Computed values

Crystal	Space group	System	Functional	Remark	Result	experiment
IrNi5	P-62m	+0.75% biaxial strain in the (0001) plane	r²SCAN	-	density of states within about 0.2 eV of the Fermi level 1.245 states/eV per atom; spin polarisation near the Fermi level -74.85 %; largest spin moment on one atom 0.873 μB; orbital moment of the most magnetic element 0.115 μB; energy relative to the unstrained cell 2.043 meV/atom; mean in-plane stress, positive in tension 3.255 GPa	-
Mo4Se3Te5	Cm	-	LDA	doubtful: it includes the strain energy of another functional's geometry	formation energy -0.4 eV per atom	-
wurtzite gallium monoarsenide	P6<sub>3</sub>mc, No. 186	+3.6% shear strain between [0001] and [1-100]	HSE06	-	onset of strong absorption (10 per μm) 2.782 eV; reflectance at 589 nm 30.23 %; refractive index at 589 nm 3.435; extinction coefficient at 589 nm 0.152; refractive index at 193 nm 1.922; extinction coefficient at 193 nm 2.906	unstrained GaAs (F-43m): refractive index 3.4 (at 1360 nm)
Co<sub>5</sub>Ni<sub>3</sub>PdPt	Amm2, No. 38	-	WC	-	theoretical band gap 0.0 eV	-
C<sub>22</sub>H<sub>18</sub>O<sub>2</sub>	P-1, No. 2	at 0.5 GPa	rVV10	-	lattice constant a 8.032 Å; lattice constant b 9.323 Å; lattice constant c 10.29 Å; density 1.432 g/cm³; mean distance to the nearest neighbour 1.147 Å; shortest distance from C to its first shell of neighbours 1.086 Å	C22H18O2 (P-1): a = 8.128, b = 9.465, c = 10.758 Å (single crystal, 100 K, single-crystal X-ray diffraction, on the paper's own axes)
CCu<sub>2</sub>La<sub>2</sub>Si<sub>2</sub>	C2/m, No. 12	-	PBEsol	-	volume 17 Å³ per atom	-
Al<sub>2</sub>C<sub>2</sub>Cr<sub>3</sub>Hf	P3m1, No. 156	-	SevenNet-l3i5 (machine-learned potential)	-	volume 13 Å³ per atom	-
AsBeNa	P4/nmm, No. 129	-	PBE0	-	theoretical band gap 2.6 eV	-
Al<sub>6</sub>IrRhW<sub>4</sub>	P-3m1, No. 164	-	vdW-DF-cx	-	density of states within about 0.4 eV of the Fermi level 0.419 states/eV per atom	-
tetragonal YOCl	P4/nmm	-	SevenNet-l3i5 (machine-learned potential)	-	formation energy -3.1 eV per atom	formation enthalpy -1005 kJ/mol (powder, 298 K, solution calorimetry in 4 N HCl)
HfO<sub>3</sub>Zn	R-3, No. 148	-	MACE-MPA-0 (machine-learned potential)	-	shear modulus (Hill average) 24.78 GPa; Young's modulus (Hill average) 70.52 GPa; elastic constant C11 268.1 GPa; elastic constant C12 148.4 GPa; elastic constant C13 89.88 GPa; elastic constant C33 212.3 GPa	-
La4AgZn2Al	C2/m	C2/m order	HSE12s	-	theoretical band gap 0.0 eV	-
Sn3GeTe4	P2/c	-	mTASK	-	onset of strong absorption (10 per μm) 0.960 eV; reflectance at 589 nm 67.81 %; refractive index at 589 nm 4.932; extinction coefficient at 589 nm 5.108; refractive index at 193 nm 0.840; extinction coefficient at 193 nm 1.380	-
ordered Sc<sub>2</sub>Te<sub>0.5</sub>Se<sub>2.5</sub>	C2, No. 5	+3.6% uniaxial strain along [100]	PBEsol	-	volume 25 Å³ per atom	-
Ta2NbW5	Cmmm	-	HSE06	doubtful: it includes the strain energy of another functional's geometry	energy relative to the I4/mmm order 8.405 meV/atom	-
Mo<sub>3</sub>S<sub>6</sub>Te<sub>2</sub>Ti	P3m1, No. 156	-1.6% biaxial strain in the (0001) plane	r2SCAN+D3(BJ)	-	volume 19 Å³ per atom	-